First-principles data

According to HSE06+D3, CdGeP2 chalcopyrite has a calculated band gap Eg of 1.95 eV. Measurements on it find a band gap of 1.8 eV (chalcopyrite, 298 K).

At the r2SCAN meta-GGA level, antiperovskite La3AlN (space group Pm-3m) shows a lowest principal value of ρe-ph at room temperature from r2SCAN with any correction for spin-orbit interaction of 39.58 μΩ·cm.

At the r2SCAN meta-GGA level, In3MgSr (space group I-4m2, no. 119) shows a rigidity modulus of 28 GPa and a modulus of elasticity in tension of 69 GPa.

At the r2SCAN meta-GGA level, a (100) slab of CrTa2B2 (space group P4/mbm, no. 127) (non-spin-polarized) shows a surface energy per unit area of 3.99 J m-2.

At the derived from AMSET without the carriers' screening of phonons (r²SCAN's bands fitted to HSE06's, with spin-orbit coupling), and from the phonons' Boltzmann equation (r²SCAN) level, Cu2MgSiTeSe3 (space group Cm) shows a peak p-type ZT at room temperature with the calculated lattice thermal conductivity of 0.056.

According to r²SCAN+DMFT at 600 K with no U on the anions, Ti5ZnN6 (space group C2/m, no. 12) has a DMFT optical spectral weight below 0.5 eV relative to band theory of 91 %, a daylight transmittance of a 10 nm film of the metal from dynamical mean-field theory of 72 %, a flat-surface solar absorptivity calculated by DMFT of 45.7 %, a DMFT absorption coefficient at 5000 nm of 44.7 per μm, a R(5000 nm) from DMFT of 94 % and a band gap in the paramagnetic state (DMFT optics) of 0.0 eV.

According to r²SCAN+rVV10, Al2Te3 (space group Cc) has a net magnetization of 0.00 μ_B/atom.

At the r²SCAN+rVV10 level, the (100) surface of BiGa2Se4 (space group P4/nnc) shows an ionization potential (IP) of 6.17 eV.

According to HSE06 hybrid DFT, Al5Sc3O12 (space group Ia-3d, no. 230) has a calculated Eg (direct) of 5.87 eV.

According to r2SCAN meta-GGA, AgMg8 (space group Cmcm, no. 63) has a rigidity modulus of 28 GPa and a modulus of elasticity in tension of 70 GPa.

At the r²SCAN+D4 level, La2Au (space group Pnma) shows a spectral width of the hyperbolic region of 0.00 eV, a C* value in CIELAB colour space of 4, a color coordinate L* of 84, an a* of 0.00, a CIELAB b* of 4 and a smallest principal plasma frequency ħω_p of 2.21 eV.

According to HSE06 hybrid DFT, C40 CrSi2 has an a-axis lattice thermal conductivity at room temperature (BTE, HSE06) of 24.81 W/m-K, a lattice contribution to the thermal conductivity along b at room temperature (Boltzmann transport, HSE06 hybrid functional) of 24.81 W/m-K, a lattice thermal cond. κ_latt ∥ c (T = 300 K, HSE06, Boltzmann eq.) of 34.68 W/m-K, a cutoff MFP giving half of the total lattice thermal conductivity at room temperature by the BTE with the HSE06 hybrid functional of 42.3 nm, a mean lattice contribution to the thermal conductivity at room temperature with all elements monoisotopic (Boltzmann equation, HSE06) of 30.05 W/m-K and a Γ_4ph/Γ_total of heat-carrying phonons (HSE06, 300 K) of 4.34 %. In the lab, it shows a thermal conductivity of 10.5 W/(m K) (single crystal, in the basal plane, 300 K, less the electrons' part) and a thermal conductivity of 14.5 W/(m K) (single crystal, along c, 300 K, less the electrons' part).

At the HSEsol level, Tl4SiS4 (space group Cc) shows a ΔEf of -0.56 eV/atom.

At the r2SCAN meta-GGA level, InNi2Tb2 (space group Cmmm, no. 65) (remark: 4f moments left out) shows a net magnetization of 0.00 μ_B/atom.

At the r2SCAN meta-GGA level, A15 W shows a ΔEf of 0.11 eV/atom.

At the G0W0 from r²SCAN level, ZrNbB2 (space group Amm2) shows an excited-electron lifetime at 2 eV from one-shot GW of 9.9 fs, an electron IMFP at 2 eV (G0W0) of 5.8 nm, an electron IMFP at 5 eV (G0W0) of 1.1 nm, a G0W0 hole lifetime at 2 eV of 6.4 fs and an inelastic mean free path (IMFP) of 2 eV holes from G₀W₀ of 2.0 nm.